1. Sb<sub>4</sub>H<sub>3</sub>Cl<sub>9</sub> [Pm, #6]: r2SCAN+D4 mean atomic volume 27.7 Å³/atom
2. LiBaP7 [R3m]: DFT-r2SCAN mean atomic volume 27.3 Å³/atom
3. MnAgRbO<sub>3</sub> [P2<sub>1</sub>/m, #11]: r2SCAN+U mean atomic volume 16.3 Å³/atom
4. VTi<sub>2</sub>NaO<sub>6</sub> [C2/m, #12]: r2SCAN+U mean atomic volume 11.4 Å³/atom
5. Pt<sub>5</sub>Pd<sub>2</sub>Rh [I4/mmm, #139]: DFT-PBE mean atomic volume 15.3 Å³/atom
6. Fr2IBr5 [C2/m]: r2SCAN+rVV10 mean atomic volume 38.5 Å³/atom
7. NpCuCsS<sub>3</sub> [Cmcm, #63]: DFT-r2SCAN mean atomic volume 26.6 Å³/atom; vs expt.: volume 25.55 Å³/atom (100 K, diffraction)
8. BiSI [C2/m, #12]: r2SCAN+D4 mean atomic volume 32.0 Å³/atom; vs expt.: BiSI (Pnma): volume 29.62 Å³/atom (diffraction)